| Crystal | Symmetry | System | Method | Volume [Å³ per atom] | measured |
|---|---|---|---|---|---|
| InO | I4/mmm, #139 | at 4 GPa | mBEEF | 17.7 | - |
| Al3Cu6Mo2Ta | Cmmm, #65 | - | MACE-MPA-0 (machine-learned potential) | 13.4 | - |
| ZnAl2GeN4 | I-42m | - | WC | 11.0 | - |
| SnPbLi2Cl6 | R3, #146 | - | DFT (r2SCAN) | 24.8 | - |
| WRu4Al3 | I4/mmm | -0.75% uniaxial strain along [100] | DFT (r2SCAN) | 13.6 | - |
| ZnAt2 | I-42d, #122 | - | DFT (PBEsol) | 38.9 | - |
| Fe7Pd | Im-3m | - | HSEsol | 12.3 | - |
| hcp Al | P6_3/mmc, #194 | uniaxial [0001] strain of -0.8% | DFT (PBEsol) | 16.2 | unstrained Al (Fm-3m): volume = 16.60 Å³/atom (diffraction) |
| ordered Ge0.125Si0.875 | Cm, #8 | - | DFT (LDA) | 19.8 | - |
| RbZnAs | P-6m2 | - | PBEsol+D3(BJ) | 26.3 | - |
| VCsBr6 | C2/m, #12 | - | PET-OMat-S (machine-learned potential) | 38.7 | - |
| Li3PSe3S | Cm, #8 | - | DFT (r2SCAN) | 22.1 | - |
| SiO2 | C2, #5 | - | DFT (PBEsol) | 17.2 | SiO2 (P3221): volume = 12.58 Å³/atom (298 K, diffraction) |
| BSiSbN4 | R3, #146 | - | TM | 14.7 | - |
| B3As2Sb | P3m1, #156 | (10-10) biaxial strain, ε = -1.5% | PET-OMat-S (machine-learned potential) | 15.1 | - |
| SrBaK2I6 | C2/m, #12 | - | DFT (PBEsol) | 44.1 | - |
| SnMgLi2Se4 | I-4, #82 | - | PET-OMAD-S (machine-learned potential) | 25.4 | - |
| HfTe | P-6m2 | at 4 GPa | DFT (PBEsol) | 21.9 | - |
| L12 SnPt3 | Pm-3m, #221 | - | DFT (r2SCAN) | 16.3 | volume = 16.00 Å³/atom (diffraction) |
| rock salt BP | - | - | optB88-vdW | 10.4 | BP (F-43m): volume = 11.68 Å³/atom (diffraction) |
| RbTl3S2 | P-4m2, #115 | at 0.5 GPa | LAK | 35.7 | - |
| Al5PAs3Sb | R3m, #160 | - | PET-OMat-S+D3(BJ) (machine-learned potential) | 23.4 | - |
| Ti2TaSn | Cmcm | - | HISS | 17.6 | - |
| Cd4Hg2S3Se3 | Cm | - | Stillinger-Weber (force field) | 26.3 | - |